WAg (space group Cmmm)
functional: DFT-PBEsol
cell volume per atom: 16 Å³/atom

Na (space group Im-3m)
functional: AM05
cell volume per atom: 37 Å³/atom
experiment: volume = 37.98 Å³/atom (78 K, diffraction)

CoPtNi6Si8 (space group Pm)
functional: DFT-PBEsol
cell volume per atom: 12 Å³/atom

CoTi (space group P$\bar{3}$m1, No. 164)
functional: DFT-PBEsol
cell volume per atom: 13 Å³/atom